DFT results

Ge1 Mn1 Rh1 Ru1 (space group F-43m) (-3% biaxial strain in the (001) plane) was studied in DFT (r2SCAN), where its volume per atom equals 13 Å³ per atom. Within PET-MAD-S 1.6 (machine-learned potential), Hg2 P2 Ra1 (space group P-3m1) is found to have a ΔEf of -0.3 eV per atom. Cs2 Te3 (space group Cmc2_1) (-1% uniaxial strain along [100]) was studied in MACE-MPA-0 (machine-learned potential), where its volume per atom equals 49 Å³ per atom. Within DFT (PBEsol), Cu2 O3 Sr1 (space group Pmmn) (at 5 GPa) is found to have a length of lattice vector a of 3.887 Å, a b of 11.38 Å, a lattice parameter c of 3.368 Å, a mass density of 5.856 g cm⁻³, a mean nearest-neighbour distance of 1.990 Å and a minimum first-shell distance around Sr of 2.567 Å. Within DFT (PBEsol), ordered In0.4Al0.6P (space group R3m) (remark: without LO-TO splitting) is found to have a top zone-centre optical mode of 450 cm^-1. Within DFT (PBEsol), Cu1 Ni2 Sn1 (space group Fm-3m) (-3% biaxial strain in the (111) plane) is found to have a volume per atom of 12 Å³ per atom. In experiments on unstrained Cu1 Ni2 Sn1 (Fm-3m), the volume is 13.05 Å³/atom (diffraction). H1 In1 S1 (space group Pm) (+1% uniaxial strain along [001]) was studied in HSE06+D3, where its distance from sulfur to the furthest atom in its first coordination sphere equals 2.521 Å and its average lateral strain equals -0.088 %. Within r²SCAN+SOC, HfNbTaTiC4 (space group P-1) is found to have a computed E_gap of 0.0 eV. NbPdSi (space group Pnma) (-2.4% biaxial strain in the (010) plane) was studied in PET-OMAD-S (machine-learned potential), where its E_strain equals 14.24 meV/atom and its mean biaxial stress (tension positive) equals -6.644 GPa. Within DFT (LDA), PtCo3Ag3Cu (space group P-4m2) is found to have a computed E_gap of 0.0 eV. Within DFT (r2SCAN), S1 Se1 Te2 Zn4 (space group C2/m) is found to have an average distance from the Zn site to its 6 nearest neighbors of 2.741 Å. La3 Ni1 Rh2 Sn3 (space group P-62m) was studied in hybrid DFT (HSE06) (remark: without LO-TO splitting), where its top zone-centre optical mode equals 190 cm^-1. Cr1 Mn1 Re1 Ta4 W1 (space group Pmm2) was studied in DFT (r2SCAN), where its ΔEf equals -0.1 eV per atom. Within rev-vdW-DF2, S2 Sb1 (space group Pa-3) is found to have an average DOS within approximately ±0.4 eV of the Fermi level of 0.756 states/eV per atom and a relative energy E_rel (reference: C2/m structure) of 244.1 meV/atom. Within DFT (PBEsol), K3 Na1 Nb4 O12 (space group Im-3m) (-3.6% biaxial strain in the (111) plane) (remark: doubtful: the result may have an error that comes from the set-up or the analysis) is found to have an effective mass of electrons of 0.37 m_e. Within DFT (r2SCAN), As1 Ga3 Te4 Zn1 (space group P1) is found to have a mass density of 5.495 g cm⁻³, a mean nearest-neighbour distance of 2.536 Å, a length of lattice vector a of 7.241 Å, a b of 7.252 Å, a lattice parameter c of 11.09 Å and an average distance from the Ga site to its 4 nearest neighbors of 2.603 Å.